Simulation summary

Crystal; Symmetry; Case; measured; Theory; Remark; Result
AgBiV₄O₁₂; P1̄; -1.5% axial strain in the [010] direction; -; GGA-PBE; -; "a-axis lattice constant 5.668 Å; lattice parameter b 7.178 Å; lattice constant c 7.376 Å; D_calc 4.210 g/cm³; average nearest-neighbour interatomic distance 1.790 Å; distance from vanadium to the closest atom in its first coordination shell 1.628 Å"
ordered Mg₀.₅Cd₀.₅Te; Cm; -; -; GGA-PBE; -; "a-axis lattice constant 16.07 Å; lattice parameter b 9.280 Å; lattice constant c 7.588 Å; D_calc 4.600 g/cm³; average nearest-neighbour interatomic distance 2.830 Å; interaxial angle β in the conventional cell 90.00 °"
perite (PbBiO₂Cl); -; (100)-plane biaxial strain: -1%; "PbBiO2Cl (Cmcm): a = 5.627, b = 12.425, c = 5.575 Å (diffraction, on the paper's own axes); unstrained PbBiO2Cl (perite, Cmcm): density 8.16 g/cm³"; GGA-PBEsol; -; "a-axis lattice constant 5.640 Å; lattice parameter b 12.12 Å; lattice constant c 5.513 Å; D_calc 8.523 g/cm³; average nearest-neighbour interatomic distance 2.463 Å; distance from chlorine to the closest atom in its first coordination shell 3.219 Å"
PbSi₃O₈; Cmmm; -; -; GGA-PBE; -; "a-axis lattice constant 6.115 Å; lattice parameter b 6.410 Å; lattice constant c 5.822 Å; D_calc 6.103 g/cm³; average nearest-neighbour interatomic distance 1.832 Å"
Ga5PAs4; R3m; +1% biaxial strain in the (0001) plane; -; r²SCAN; -; "a-axis lattice constant 4.016 Å; lattice constant c 48.48 Å; D_calc 4.997 g/cm³; average nearest-neighbour interatomic distance 2.433 Å; distance from gallium to the closest atom in its first coordination shell 2.365 Å; longest Ga–X distance (X = first-shell neighbor) 2.459 Å"
K₃ScI₆; Fm3̄m; -; -; GGA-PBE; -; "a-axis lattice constant 12.44 Å; D_calc 3.187 g/cm³; average nearest-neighbour interatomic distance 3.233 Å"
ordered Cd₀.₅Zn₀.₅SnO₂; P4mm; pressurized to 2 GPa; -; r²SCAN+D3(BJ); -; "a-axis lattice constant 3.894 Å; lattice constant c 7.609 Å; D_calc 6.898 g/cm³; average nearest-neighbour interatomic distance 2.129 Å; mean Cd-site bond distance (CN = 4) 2.220 Å"
MoSeTe; R3m; (0001)-plane biaxial strain: -1.2%; -; PBE+D3(BJ); -; "a-axis lattice constant 3.347 Å; lattice constant c 19.74 Å; D_calc 7.867 g/cm³; average nearest-neighbour interatomic distance 2.585 Å; distance from molybdenum to the closest atom in its first coordination shell 2.527 Å; longest Mo–X distance (X = first-shell neighbor) 2.702 Å"
LaAsTe; Pnma; (001)-plane biaxial strain: +2.4%; LaAsTe (Pnma): a = 7.835, b = 4.172, c = 10.299 Å (153 K, on the paper's own axes); r²SCAN; -; "a-axis lattice constant 8.125 Å; lattice parameter b 4.299 Å; lattice constant c 10.23 Å; D_calc 6.347 g/cm³; average nearest-neighbour interatomic distance 3.035 Å; distance from lanthanum to the closest atom in its first coordination shell 3.159 Å"
scandium tantalate; Cmc2₁; pressurized to 10 GPa; -; r²SCAN; -; "a-axis lattice constant 3.704 Å; lattice parameter b 14.95 Å; lattice constant c 5.094 Å; D_calc 6.828 g/cm³; average nearest-neighbour interatomic distance 1.933 Å"
Cd7S6Se; R3m; -; -; GGA-PBE; -; "a-axis lattice constant 4.221 Å; lattice constant c 72.43 Å; D_calc 4.718 g/cm³; average nearest-neighbour interatomic distance 2.575 Å"
PtNi₆; C2/m; non-spin-polarized; -; GGA-PBEsol; -; "a-axis lattice constant 10.63 Å; lattice parameter b 2.564 Å; lattice constant c 6.091 Å; D_calc 11.71 g/cm³; average nearest-neighbour interatomic distance 2.441 Å"
smithsonite (zinc carbonate); R3̄c; -; a = 4.653, c = 15.026 Å (smithsonite), density 4.4 g/cm³ (298 K); GGA-PBE; -; "a-axis lattice constant 4.709 Å; lattice constant c 15.24 Å; D_calc 4.268 g/cm³; average nearest-neighbour interatomic distance 1.465 Å; distance from zinc to the closest atom in its first coordination shell 2.141 Å; longest Zn–X distance (X = first-shell neighbor) 2.141 Å"
PtCuSn₂; Pnnm; (001)-plane biaxial strain: -1.5%; -; GGA-PBE; -; "a-axis lattice constant 5.215 Å; lattice parameter b 7.003 Å; lattice constant c 4.320 Å; D_calc 10.44 g/cm³; average nearest-neighbour interatomic distance 2.660 Å; distance from platinum to the closest atom in its first coordination shell 2.607 Å"
ordered In₀.₂₅Ga₀.₇₅Se₀.₂₅S₀.₇₅; P3m1; (0001)-plane biaxial strain: +1.6%; -; PBE+D3(BJ); -; "a-axis lattice constant 3.758 Å; lattice constant c 15.63 Å; D_calc 4.334 g/cm³; average nearest-neighbour interatomic distance 2.441 Å; distance from sulfur to the closest atom in its first coordination shell 2.389 Å; longest S–X distance (X = first-shell neighbor) 2.507 Å"
SnGe₂N₄; R3m; (0001)-plane biaxial strain: +1.6%; -; GGA-PBE; -; "a-axis lattice constant 6.165 Å; lattice constant c 14.95 Å; D_calc 6.481 g/cm³; average nearest-neighbour interatomic distance 2.021 Å; distance from nitrogen to the closest atom in its first coordination shell 1.975 Å; longest N–X distance (X = first-shell neighbor) 2.171 Å"
Cd₂Hg₄S₃Te₃; P3m1; -; -; GGA-PBEsol; -; "a-axis lattice constant 4.371 Å; lattice constant c 21.48 Å; D_calc 7.037 g/cm³; average nearest-neighbour interatomic distance 2.646 Å"
TiS2; P-3m1; +1.5% biaxial strain in the (0001) plane; "unstrained TiS2 (CdI2 type, P-3m1): a = 3.407, c = 5.695 Å (single crystal, X-ray diffraction); unstrained TiS2 (hexagonal, P-3m1): density 3.22 g/cm³"; PBE+D3(BJ); -; "a-axis lattice constant 3.412 Å; lattice constant c 5.467 Å; D_calc 3.374 g/cm³; average nearest-neighbour interatomic distance 2.422 Å; distance from titanium to the closest atom in its first coordination shell 2.422 Å; longest Ti–X distance (X = first-shell neighbor) 2.422 Å"
MnNiAsBr; P3m1; pressurized to 4 GPa; -; GGA-PBEsol; -; "a-axis lattice constant 3.492 Å; lattice constant c 6.044 Å; D_calc 6.985 g/cm³; average nearest-neighbour interatomic distance 2.437 Å; distance from nickel to the closest atom in its first coordination shell 2.330 Å; longest Ni–X distance (X = first-shell neighbor) 2.692 Å"
Hf₃S₃Te₂Se; P31m; +2% axial strain in the [112̄0] direction; -; PBE+D3(BJ); -; "a-axis lattice constant 6.448 Å; lattice constant c 6.157 Å; D_calc 7.152 g/cm³; average nearest-neighbour interatomic distance 2.623 Å; distance from sulfur to the closest atom in its first coordination shell 2.531 Å; longest S–X distance (X = first-shell neighbor) 2.555 Å"
MgZn₂O₃; P3̄m1; pressurized to 3 GPa; -; GGA-PBE; -; "a-axis lattice constant 3.031 Å; lattice constant c 7.402 Å; D_calc 5.724 g/cm³; average nearest-neighbour interatomic distance 2.132 Å; distance from magnesium to the closest atom in its first coordination shell 2.112 Å; longest Mg–X distance (X = first-shell neighbor) 2.112 Å"
ordered W₀.₅Mo₀.₅S₁.₅Se₀.₅; P3m1; -; -; PBE+D3(BJ); -; "a-axis lattice constant 3.182 Å; lattice constant c 24.51 Å; D_calc 7.029 g/cm³; average nearest-neighbour interatomic distance 2.426 Å"
Ta3PtSi4; Pm; +2% biaxial strain in the (001) plane; -; GGA-PBEsol; -; "a-axis lattice constant 5.139 Å; lattice parameter b 3.956 Å; lattice constant c 6.088 Å; D_calc 11.57 g/cm³; average nearest-neighbour interatomic distance 2.493 Å; distance from platinum to the closest atom in its first coordination shell 2.409 Å"
Ti₂HfMoC₄; C2/m; -1.2% axial strain in the [010] direction; -; r²SCAN; -; "a-axis lattice constant 10.37 Å; lattice parameter b 3.085 Å; lattice constant c 5.417 Å; D_calc 8.147 g/cm³; average nearest-neighbour interatomic distance 2.177 Å; distance from hafnium to the closest atom in its first coordination shell 2.239 Å"
PbGeO3; Cmcm; -; PbGeO3 (phase not stated): density 6.54 g/cm³ (single crystal); PBE+D3(BJ); -; "a-axis lattice constant 2.996 Å; lattice parameter b 11.04 Å; lattice constant c 7.501 Å; D_calc 8.775 g/cm³; average nearest-neighbour interatomic distance 2.055 Å"
sodium peroxide; Immm; (010)-plane biaxial strain: -1.2%; unstrained NaO (hexagonal, P-62m): density 2.6 g/cm³; GGA-PBE; -; "a-axis lattice constant 3.579 Å; lattice parameter b 4.940 Å; lattice constant c 6.070 Å; D_calc 2.413 g/cm³; average nearest-neighbour interatomic distance 1.951 Å; distance from oxygen to the closest atom in its first coordination shell 1.541 Å"
W6Mn6C; Fd-3m; -; -; GGA-PBE; -; a-axis lattice constant 10.98 Å
ordered Cd₀.₅Zn₀.₅Te; R3m; (0001)-plane biaxial strain: -1.5%; -; LDA; -; "a-axis lattice constant 4.311 Å; lattice constant c 21.84 Å; D_calc 6.138 g/cm³; average nearest-neighbour interatomic distance 2.632 Å; distance from cadmium to the closest atom in its first coordination shell 2.726 Å; longest Cd–X distance (X = first-shell neighbor) 2.755 Å"
zinc metatitanate; Pna2₁; (001)-plane biaxial strain: -1.5%; -; GGA-PBE; doubtful; "a-axis lattice constant 5.266 Å; distance from zinc to the closest atom in its first coordination shell 2.005 Å; longest Zn–X distance (X = first-shell neighbor) 2.158 Å"
B2 RuAl; Pm-3m; +2% biaxial strain in the (111) plane; "unstrained RuAl (Pm-3m): a = 2.992 Å (diffraction); unstrained RuAl (B2, Pm-3m): density 7.95 g/cm³"; GGA-PBEsol; -; "a-axis lattice constant 3.004 Å; D_calc 7.847 g/cm³; average nearest-neighbour interatomic distance 2.547 Å; distance from ruthenium to the closest atom in its first coordination shell 2.547 Å; longest Ru–X distance (X = first-shell neighbor) 2.620 Å; perpendicular strain ε_⊥ along the (111) normal -1.153 %"
SnSiGe2; R3m; +0.8% biaxial strain in the (0001) plane; -; GGA-PBE; -; "a-axis lattice constant 4.206 Å; lattice constant c 20.46 Å; D_calc 4.641 g/cm³; average nearest-neighbour interatomic distance 2.497 Å; distance from silicon to the closest atom in its first coordination shell 2.416 Å; longest Si–X distance (X = first-shell neighbor) 2.535 Å"
Hf3ZrN4; Imm2; -; -; r²SCAN; -; "a-axis lattice constant 3.147 Å; lattice parameter b 10.86 Å; lattice constant c 5.453 Å; D_calc 12.17 g/cm³; average nearest-neighbour interatomic distance 2.256 Å"